Compound; Space group; Case; Functional; V/N [Å³ per atom]; experiment
S (sulfur); No. 15; under an applied pressure of 3 GPa; r2SCAN+D3(BJ); 21.1; S (C2/c) at ambient pressure: volume 25.31 Å³/atom (163 K, diffraction)
Ru₃V; No. 194; -; PET-OMat-S (machine-learned potential); 13.7; -
Cd6S5Se; R3m; -; GGA-PBEsol; 25.4; -
MnRb₃O₄; No. 121; under an applied pressure of 1 GPa; HSE06 hybrid DFT; 20.5; -